DFT results

Hg₂AsI in R3m
functional: PBE+D3(BJ)
lowest zone-center optical phonon frequency (negative if imaginary): 17.13 1/cm

Ge₇Si₅ in P3m1
functional: GFN1-xTB (tight binding)
elastic constant C33: 144.7 GPa
elastic constant C44: 28.87 GPa
Poisson's ratio from the Hill-averaged bulk and shear moduli: 0.291
hardness (Vickers, empirical estimate): 5.472 GPa

AgCuAl2 in P2/m, neutral Ag vacancy, 32-atom cell
functional: GGA-PBEsol
density of states N(E) averaged over approximately EF ± 0.4 eV: 0.357 states/eV per atom

InP, (110) surface, 8.4 Å film
functional: GGA-PBEsol
theoretical smallest direct gap: 1.279 eV
expt.: InP (F-43m): band gap 1.3 eV (p-type)

HfZrSe₂Te₂ in P2/m, neutral missing Te atom, 24-atom cell, from the pure elements
functional: GGA-PBEsol
E_f: 2.30 eV

LiCdO₂ in R3̄m
functional: vdW-DF-C09
density of states N(E) averaged over approximately EF ± 0.2 eV: 1.109 states/eV per atom
avg. Fermi velocity vF: 1.957 10⁵ m/s

HgZn₅Se₆ in Pm, neutral missing Se atom (site 3 of 6), 24-atom cell, from the pure elements
functional: GGA-PBEsol
E_f: 3.71 eV

ordered W₀.₅Mo₀.₅Te₂ in P6̄m2, neutral W self-interstitial, 24-atom cell, from the pure elements
functional: LDA
remark: doubtful: it includes the strain energy of another functional's geometry
E_f: 2.45 eV

Lu4S5O in C2, (100) surface, 9.8 Å film
functional: GGA-PBEsol
surface energy: 0.69 J/m2

Hf₂Sn₂S₃Se₅ in Cm
functional: PBE+D3(BJ)
volume: 24.1 A^3/atom

ZnGePAs in R3m, (112̄0) surface, 8.0 Å film
functional: WC
electron affinity: 4.61 eV

InGaS₃ in Cm
functional: HSE06@PBE
theoretical band gap: 1.42 eV
expt.: InGaS3 (P61): band gap 2.73 eV (imaging spectroscopic ellipsometry)

In₂NP in P3m1, (112̄0) surface, 7.8 Å film
functional: GGA-PBE
ionization energy: 5.26 eV

TiCoSb in R3m, neutral Co-on-Sb antisite, under -2% of biaxial strain in the (111) plane (on the ordered crystal's own axes), 24-atom cell
functional: r²SCAN
remark: doubtful
cell spin magnetic moment: 4 μB

cubic K₂PtBr₆, (111) surface, 17.3 Å film
functional: SCAN
ionization energy: 6.52 eV

Pb3GeSe4 in I4/mmm
functional: LDA
K0: 62 GPa